First-principles data

crystal & symmetry & system & method & remark & result & experimental value \\
\hline
CoAuCuBi3 & P-3m1 & -2.4% biaxial strain in the (11-20) plane & r²SCAN & - & mean density of states in a window of roughly ±0.4 eV centred on EF 0.594 states/eV per atom; total energy per atom referenced to zero strain 9.674 meV/atom; mean in-plane normal stress in the tension-positive convention -3.014 GPa & - \\
TaW3S5Se3 & Cm & - & GFN1-xTB (tight binding) & - & mean density of states in a window of roughly ±0.4 eV centred on EF 0.414 states/eV per atom & - \\
TaNb5P6 & Amm2 & - & r²SCAN & - & mean density of states in a window of roughly ±0.4 eV centred on EF 0.287 states/eV per atom & - \\
In2BiS4 & Imma & +4.5% uniaxial strain along [010], other dimensions held & r²SCAN & doubtful: the average over energy may be far from the value at the Fermi level itself, and can even change the other way & mean density of states in a window of roughly ±0.4 eV centred on EF 0.254 states/eV per atom & - \\
NiGe2 & Cmce & +1.5% shear strain between [100] and [010] & GGA-PBEsol & - & mean density of states in a window of roughly ±0.4 eV centred on EF 0.369 states/eV per atom; total energy per atom referenced to zero strain 0.376 meV/atom; shear component of the stress tensor 0.561 GPa & - \\
Sc2TiN3 & Cmmm & - & r²SCAN & - & mean density of states in a window of roughly ±0.4 eV centred on EF 0.216 states/eV per atom & - \\
MgTa5O12 & C2 & - & GGA-PBEsol & - & mean density of states in a window of roughly ±0.4 eV centred on EF 0.180 states/eV per atom & - \\
Ba3FeSn2O9 & P-3m1 & at 5 GPa & AM05 & - & mean density of states in a window of roughly ±0.4 eV centred on EF 0.178 states/eV per atom; electron spin polarization in an energy window around EF -1.03 %; maximum atom-resolved spin moment 3.145 Bohr magnetons & - \\
CrCu2 & I4/mmm & on the lattice of CrAu2 & BLYP & - & mean density of states in a window of roughly ±0.4 eV centred on EF 0.531 states/eV per atom; maximum atom-resolved spin moment 3.808 Bohr magnetons & - \\
SiW2AlC2 & P63/mmc & - & DFT-LDA & - & mean density of states in a window of roughly ±0.4 eV centred on EF 0.411 states/eV per atom & - \\
WMo4Ge3 & I4/mcm & - & r²SCAN & - & mean density of states in a window of roughly ±0.4 eV centred on EF 0.645 states/eV per atom & - \\
BaMn2Ge2 & I4/mmm & spins alternating (110) planes & vdW-DF2 & - & mean density of states in a window of roughly ±0.4 eV centred on EF 0.982 states/eV per atom; electron spin polarization in an energy window around EF -1.07 %; maximum atom-resolved spin moment 3.138 Bohr magnetons; total energy relative to the ferromagnetically initialized calculation 171.3 meV per Mn atom & BaMn2Ge2 (I4/mmm): ordered moment 3.6 μB (for Mn, roughly, at 2 K, by neutron diffraction) \\